First-principles data

PdGa (space group P2_13, No. 198) by AM05 -> lattice constant a 4.873 Å [observed: a = 4.88 Å (FeSi type (B20))]
diiron arsenide (space group P4/nmm, No. 129) by LDA -> lattice constant a 3.510 Å, unit-cell edge length c 5.712 Å [observed: a = 3.63, c = 5.97 Å (Cu2Sb type)]
Laves phase RbBi2 by revTPSS -> lattice constant a 9.547 Å [observed: a = 9.609 Å (C15)]
thulium nickel borocarbide (space group I4/mmm, No. 139) by PBE0 -> lattice constant a 3.480 Å, unit-cell edge length c 10.320 Å [observed: a = 3.494, c = 10.613 Å (298 K)]
B2 TiNi (space group Pm-3m) by revPBE -> lattice constant a 3.030 Å [observed: a = 3.013 Å (CsCl type (B2))]
CaZn2P2 (space group P-3m1, No. 164) by BEEF-vdW -> lattice constant a 4.063 Å, unit-cell edge length c 6.864 Å [observed: a = 4.038, c = 6.836 Å (trigonal P-3m1 Zintl phase, powder X-ray diffraction refinement)]
orthorhombic Ag8GeS6 by revTPSS (remark: it relaxed far from the starting structure) -> lattice constant a 15.131 Å, lattice constant b 7.359 Å, unit-cell edge length c 10.408 Å [observed: a = 15.147, b = 7.469, c = 10.584 Å (powder X-ray diffraction, on the paper's own axes)]
lanthanum oxytelluride (space group I4/mmm, No. 139) by SCAN -> lattice constant a 4.121 Å, unit-cell edge length c 13.126 Å [observed: a = 4.12, c = 13.1 Å (tetragonal)]
2H-gallium(II) sulfide by revTPSS (remark: it relaxed far from the starting structure) -> lattice constant a 3.586 Å, unit-cell edge length c 19.180 Å [observed: a = 3.585 Å (GaS type)]
NaCl-type lithium iodide by PBE -> lattice constant a 6.019 Å [observed: a = 6.01 Å (rock salt)]
TeCl4 (space group C2/c) by revPBE (remark: it relaxed far from the starting structure) -> lattice constant a 20.402 Å, lattice constant b 11.740 Å, unit-cell edge length c 19.608 Å, β 111.46 degrees
rock-salt EuS (space group Fm-3m) by vdW-DF-cx -> lattice constant a 5.753 Å [observed: a = 5.968 Å]
CuHg(SeO3)2 (space group P21/c) by RPBE (remark: it relaxed far from the starting structure) -> lattice constant a 7.996 Å, lattice constant b 14.181 Å, unit-cell edge length c 8.361 Å, β 102.72 degrees
Ce3Pd3Bi4 (space group I-43d, No. 220) by BEEF-vdW -> lattice constant a 10.170 Å [observed: a = 10.058 Å (cubic Y3Sb4Au3 type, XRD)]
diopside (CaMgSi2O6) (space group C2/c) by r2SCAN+rVV10 -> lattice constant a 9.723 Å, lattice constant b 8.865 Å, unit-cell edge length c 5.239 Å, β 105.76 degrees [observed: a = 9.752, b = 8.926, c = 5.248 Å (powder XRD, on the paper's own axes)]
vulcanite CuTe (space group Pmmn) by PBE0 -> lattice constant a 3.121 Å, lattice constant b 4.096 Å, unit-cell edge length c 7.606 Å [observed: a = 3.1, b = 4.02, c = 6.86 Å (diffraction, on the paper's own axes)]
potassium nonahydridorhenate (space group P-62m, No. 189) by r2SCAN+rVV10 -> lattice constant a 9.429 Å, unit-cell edge length c 5.443 Å [observed: a = 9.599, c = 5.549 Å (diffraction)]
α-hafnium by LAK -> lattice constant a 3.250 Å, unit-cell edge length c 5.125 Å [observed: a = 3.19 Å (hexagonal)]
TlCl (space group Pm-3m) by r2SCAN+rVV10 -> lattice constant a 3.794 Å [observed: a = 3.834 Å (CsCl type, 298 K)]
1T-germanium diiodide by PBEsol -> lattice constant a 4.199 Å, unit-cell edge length c 6.908 Å [observed: a = 4.249, c = 6.833 Å (hexagonal, single crystal)]
A15 trimolybdenum silicide (space group Pm-3n, No. 223) by BLYP -> lattice constant a 4.973 Å [observed: a = 4.89 Å]
Hg3AsS4Cl (space group P63mc) by RPBE (remark: it relaxed far from the starting structure) -> lattice constant a 7.623 Å, unit-cell edge length c 12.757 Å [observed: a = 7.451, c = 9.003 Å (hexagonal)]
boron suboxide (space group R-3m, No. 166) by r2SCAN+D4 -> lattice constant a 5.362 Å, unit-cell edge length c 12.244 Å [observed: a = 5.385, c = 12.32 Å (rhombohedral, alpha-boron related, hexagonal setting, powder X-ray diffraction)]
cubic sodium chlorate by PBEsol -> lattice constant a 6.580 Å [observed: a = 6.58 Å (G0_1 (NaClO3 type), diffraction)]